Computed values

Crystal, Symmetry, Case, measured, Theory, Remark, Result
TiOsIrAl, F-43m, -, -, GGA-PBEsol, without LO-TO splitting, maximum zone-center phonon frequency (no LO-TO splitting) 334 cm^-1
NaMoAl₂F₆, "Fm-3m, No. 225", -, -, SevenNet-0 (machine-learned potential), -, volume 16 A^3/atom
wolframite-type MgWO₄, -, "[100], [010] shear strain component = +3.38%", -, r²SCAN+D3(BJ), -, strain energy E_s 1.877 meV atom⁻¹; shear stress 1.668 GPa
K₂PbSnBi₂, "P3m1, No. 156", -, -, PBEsol+D3(BJ), -, volume 36 A^3/atom
NaHS, "P2₁/m, No. 11", -, -, GGA-PBEsol, -, min. optical phonon freq. at Γ (imag. as negative) 74.66 cm^-1
AlBP2, R3m, +2.4% shear strain between [1-100] and [0001], -, r²SCAN, -, calculated direct band gap 1.819 eV
Au₃Zn₂Al, "Cmmm, No. 65", -, -, PET-OMAD-S (machine-learned potential), without LO-TO splitting, maximum zone-center phonon frequency (no LO-TO splitting) 252 cm^-1
ScPtSn, F-43m, -, -, GGA-PBEsol, -, ρ(300 K) 29 uOhm cm
MgCu₂SiSe₃Te, "Cm, No. 8", -, -, HSE, -, calculated band-gap energy 1.8 eV
MgCd₂ZnSe₄, "Pmm2, No. 25", -, -, DD-r²SCANH, -, calculated band-gap energy 2.7 eV
Ac4AsPH4Br2, C2/m, -, -, r²SCAN, doubtful, reciprocal of the direction-averaged inverse hole effective mass 0.456 m_0
HgSc₂SeTe₃, "P1, No. 1", -, -, GGA-PBEsol, -, Debye temperature from elastic wave velocities 115.8 K
Sr2Pd3O5, Cmmm, -, -, PET-OMat-S (machine-learned potential), -, volume 15 A^3/atom
IrCu₃, "P6₃/mmc, No. 194", -, -, MACE-MPA-0 (machine-learned potential), without LO-TO splitting, maximum zone-center phonon frequency (no LO-TO splitting) 224 cm^-1
Lu2Si2O7, C2/m, -, "volume 12.51 Å³/atom (293 K, diffraction)", vdW-DF, -, volume 13 A^3/atom
FeNi₂Te₄, "C2/m, No. 12", at 2.5 GPa, -, PET-OMat-S (machine-learned potential), without LO-TO splitting, maximum zone-center phonon frequency (no LO-TO splitting) 210 cm^-1
Cu₂GaAlSe₄, "I-4, No. 82", -, "CuAl0.5Ga0.5Se2 (alloy): band gap 2.21 eV (single crystal, 10 K, from A exciton series, wavelength-modulated reflectivity)", RS-DDH, -, calculated band-gap energy 1.6 eV
La₃Ni₂, "Fmmm, No. 69", -, -, GGA-PBEsol, -, volume 24 A^3/atom
Mg2In2IBr3Cl2, Fmmm, -, -, MS2, -, electron band mass 0.32 m_0
Sc₃Pd₂Ag, "P4/mmm, No. 123", -, -, MACE-MPA-0 (machine-learned potential), -, "elastic stiffness c44 36.87 GPa; Poisson's ratio (Voigt–Reuss–Hill average) 0.341; speed of sound (longitudinal, polycrystalline) 4.345 km/s; isotropic aggregate V_S 2.135 km/s; Debye temperature from elastic wave velocities 267.9 K"
Cu3AlGa2S6, C2/m, -, -, PET-OMAD-S (machine-learned potential), -, isotropic aggregate V_S 2.269 km/s; Debye temperature from elastic wave velocities 287.1 K
CdAl₄P₄Te, "R3m, No. 160", -, -, MACE-MPA-0 (machine-learned potential), -, arithmetic mean of the Voigt and Reuss shear moduli 27.45 GPa; isotropic Young's modulus in the Voigt–Reuss–Hill (VRH) scheme 73.83 GPa; elastic stiffness c11 123.8 GPa; elastic stiffness c12 56.30 GPa; elastic stiffness c13 51.42 GPa; elastic stiffness c33 150.3 GPa
Sc3S2, R-3m, -1.2% uniaxial strain along [0001], -, r²SCAN, -, cell length a 3.606 Å; length of lattice vector c 25.98 Å; crystallographic density D_x 3.388 g/cm3; avg. NN distance r_NN 2.581 Å; shortest bond length from S to its first coordination sphere 2.580 Å; maximum distance from S to its first-shell neighbors 2.584 Å
Al₄PAsSb₂, "Pmm2, No. 25", -, -, HSE, -, calculated direct band gap 1.626 eV
hexagonal MnCoGe, "P6₃/mmc, No. 194", +2.4% equibiaxial strain in (10-10), -, PET-OMat-S (machine-learned potential), -, "strain energy E_s 9.523 meV atom⁻¹; average in-plane normal stress (+ tensile, − compressive) 4.911 GPa"
Ca₃WO₆, "C2/m, No. 12", -3% [100] uniaxial strain, -, HSE, -, calculated direct band gap 4.664 eV
FeRu₃Ga₁₂, "Amm2, No. 38", -, -, r²SCAN, -, electron band mass 0.83 m_0
wolframite-type GaTaO₄, -, -, -, MACE-MPA-0+D3(BJ) (machine-learned potential), without LO-TO splitting, maximum zone-center phonon frequency (no LO-TO splitting) 812 cm^-1
Rb₃WO₃F₃, "R3, No. 146", -, -, GGA-PBEsol, -, volume 19 A^3/atom
SrTa₂S₅O, "Cm, No. 8", +1% [001] uniaxial strain, -, r²SCAN+rVV10, -, strain energy E_s 0.239 meV atom⁻¹; uniaxial normal stress (compression negative) 0.355 GPa
InGa2AlAs4, Amm2, -, -, HSE, -, min. optical phonon freq. at Γ (imag. as negative) 52.13 cm^-1
Pt₂Pd₂Cd, "Immm, No. 71", -, -, r²SCAN, -, volume 16 A^3/atom